Calculated properties

| formula | symmetry | case | theory | remark | result | measured |
|---|---|---|---|---|---|---|
| Cs₃TeI | R3c | - | hybrid DFT (HSE06) | - | calculated band gap 2.16 eV | - |
| LaHfN₃ | Pmmn | - | DFT (r2SCAN) | - | volume 14.5 Å³ per atom | - |
| tetragonal Heusler Rh₂FeSb | - | - | DFT (PBE) | - | volume 15.1 Å³ per atom | - |
| chromous oxide (CrO) | P4₂/mmc | start: HSE06 | spin-polarised G0W0 from HSE06 (with PBE+U's spin-orbit coupling added) | - | band gap by G0W0 from HSE06 with spin-orbit coupling 2.94 eV; splitting of the conduction edge between the spins by G0W0 from HSE06 with spin-orbit coupling 0.00 eV; margin from the conduction edge up to the lowest empty d level by G0W0 from HSE06 with spin-orbit coupling 0.23 eV | - |
| sodium iridate (Na₂IrO₃) | C2/m | - | r²SCAN+rVV10 | - | volume 11.1 Å³ per atom | - |
| Sc5As3P | P4/nmm | - | PBEsol, Reuss's bound at 300 K | - | Reuss bulk modulus at 300 K by PBEsol 89 GPa | - |
| TlCuFe₂S₄ | Fmm2 | - | HSE06+D3 | - | calculated least direct gap 1.98 eV; density 4.09 g/cm³ | - |
| NpOSe | P4/nmm | - | DFT (r2SCAN) | the magnetic order is undecided | magnetic moment 1.00 μB per atom | - |
| Nb₅GaSn₂ | I4/mcm | - | DFT (r2SCAN) | - | magnetic moment 0.00 μB per atom | - |
| WReAl2 | Pmma | - | DFT (r2SCAN) | - | formation energy -0.27 eV per atom | - |
| KCdP | P4/nmm | - | HSEsol | - | calculated least direct gap 1.27 eV; density 4.04 g/cm³; energy above competing phases -86 meV/atom | - |
| NaLiNi₂O₄ | C2/m | - | r²SCAN+U | - | largest atomic moment 0.98 μB; magnetisation 0.00 T; lead of parallel spins over the best other order -5 meV per magnetic atom | - |
| PbBi₂S₄ | R3̄m | - | r²SCAN+rVV10 | - | density 6.84 g/cm³; energy above competing phases 27 meV/atom; cohesive energy 3.42 eV/atom | PbBi2S4 (galenabismuthite, Pnma): density 7.04 g/cm³ (298 K, specific gravity) |
| brownmillerite Sr₂MnGaO₅ | - | - | r²SCAN+U | - | magnetic moment 0.00 μB per atom | - |
| BaInPbH | P3m1 | - | DFT (r2SCAN) | - | volume 27.7 Å³ per atom | - |
| LiAsSe₂ | Cc | - | hybrid DFT (HSE06) | - | calculated least direct gap 1.36 eV | band gap 1.11 eV (powder) |
| OsOF₂ | Cmc2₁ | - | r²SCAN+rVV10 | - | volume 11.9 Å³ per atom | - |
| CoRh₂GeO₆ | R3 | - | r²SCAN+U | - | calculated band gap 1.36 eV | - |
| karrooite (magnesium dititanate) | - | - | G0W0 from r²SCAN | - | calculated excess of the least direct gap over the band gap by G0W0, before the exciton 0.05 eV | - |
| ThIr₂Sn₂ | P4/nmm | - | DFT (r2SCAN) | - | density 13.24 g/cm³; cohesive energy 5.97 eV/atom; states at Fermi level 0.612 per eV per atom | - |
| Ni₂FeSbO₆ | R3 | - | r²SCAN+U | - | magnetic moment 0.00 μB per atom | - |
| SrEu(CO3)2 | Pm | - | DFT (r2SCAN) | - | density 4.51 g/cm³; energy above competing phases 18 meV/atom; cohesive energy 6.04 eV/atom | - |
| Rb₃PdF₅ | P4/mbm | - | DFT (r2SCAN) | - | volume 19.6 Å³ per atom | - |
| V₂MoI₆ | P3̄1m | - | r²SCAN+U+rVV10 | - | density 5.43 g/cm³ | - |
| FeTiN₂ | R3̄m | - | DFT (r2SCAN) | - | formation energy -1.00 eV per atom | - |
| Pb2WO5 | I4mm | - | DFT (PBE) | - | volume 20.6 Å³ per atom | - |
| LiYP2Se6 | P-31c | - | HSEsol | - | calculated least direct gap 2.62 eV; density 4.10 g/cm³ | - |
| KY(SO4)2 | C2 | - | DFT (r2SCAN) | - | magnetic moment 0.00 μB per atom | - |
| Cs₃MnF₇ | P4/mbm | - | DFT (r2SCAN) | - | density 4.50 g/cm³; energy above competing phases -5 meV/atom; cohesive energy 4.04 eV/atom | - |
| CoFeO₂(OH)₂ | Fdd2 | - | r²SCAN+U | - | volume 8.1 Å³ per atom | - |
| CsReN₂S | Pbcm | - | DFT (r2SCAN) | - | bulk modulus 16 GPa | - |
| BaBeO₂ | Fd3̄m | - | hybrid DFT (HSE06) | - | calculated band gap 3.85 eV | - |